First-principles data

* Al6P2As3Sb [Pmm2], V(Al)^0 (site 6 of 6), 24-atom supercell: DFT (PBEsol) (remark: doubtful) total spin magnetic moment of the cell 0.087 μB, largest atomic spin magnetic moment 0.008 μB
* Sc3IrRh2Sn3(10-10) surface [P-62m], 19.2 Å thick layer: HSE06 hybrid DFT WF 4.14 eV
* V3Cu(100) surface [Cmmm], 9.2 Å thick layer: r2SCAN+D3(BJ) density of states within about 0.2 eV of the Fermi energy 0.990 states/eV per atom
* TiTaNb2Co8 [P-4m2], neutral Ta-on-Nb antisite, 24-atom cell, from the pure elements: r2SCAN+rVV10 (remark: doubtful: it includes the strain energy of another functional's geometry) energy of formation -0.12 eV
* LuYO4 [Cm]: r2SCAN+D3(BJ)-ATM (remark: doubtful) average electron effective mass 4.34 mₑ
* BaAg2Ge2 [Fmmm]: optB88-vdW density of states within about 0.4 eV of the Fermi energy 0.388 states/eV per atom
* LaSn [Cmcm], (001) surface, 11.0 Å film: DFT (PBEsol) calculated E_gap 0.00 eV
* PtSe2 [R-3m], sheet, 3 layers: r2SCAN+rVV10 mean nearest-neighbour distance 2.508 Å, out-of-plane distance between the outermost atoms 13.80 Å, average interlayer distance d 5.580 Å
* MnP-type NiSi: r2SCAN meta-GGA density of states within about 0.4 eV of the Fermi energy 0.260 states/eV per atom, arithmetic mean of the Voigt and Reuss shear moduli 91.13 GPa, modulus of elasticity (Hill average) 234.3 GPa, polycrystalline Poisson's ratio ν (Hill average) 0.285, polycrystalline longitudinal sound velocity 7.081 km s⁻¹, transverse acoustic velocity vT in polycrystalline form 3.880 km s⁻¹; vs experiment: NiSi (Pnma): Young's modulus = 132 GPa (average for polycrystalline thin film)
* Fe4RhPd4(100) surface [I4/mmm], 7.9 Å thick layer: DFT (PBEsol) WF 4.67 eV
* pyrite-type PtN2, Mn(Pt), 25% Mn doping: r2SCAN+SOC calculated HOMO-LUMO gap 0.074 eV
* ZrOHBr [R3m]: rev-vdW-DF2 average volume per atom 14.7 Å3/atom
* LiCa3SbO6 [R-3c], Sn(Sb), 1 out of 4: MACE-MPA-0 (machine-learned potential) substitution energy 0.60 eV
* ZrSe2 [P-6m2], isolated sheet, 2-layer stack: DFT-LDA (remark: doubtful: the result may have an error that comes from the set-up or the analysis) ionization potential 5.71 eV; vs experiment: ZrSe2 (P-3m1): ionisation energy = 6.12 eV (single crystal, (001) face, photoemission)
* InGa5AsSb5 [P3m1], neutral Sb vacancy (site 5 of 5), 36-atom cell: HSE06 hybrid DFT (remark: doubtful) total spin magnetic moment of the cell 0.500 μB, largest atomic spin magnetic moment 0.060 μB
* L12 Fe3Pt, In(Pt), 1 out of 8: HISS (remark: doubtful: the cells may be in different spin or electronic states, so their differences needn't come from the stated change) density of states within about 0.4 eV of the Fermi energy 0.218 states/eV per atom, spin polarisation in the vicinity of the Fermi level -0.21 %, total spin magnetic moment of the cell 77.66 μB, largest atomic spin magnetic moment 3.327 μB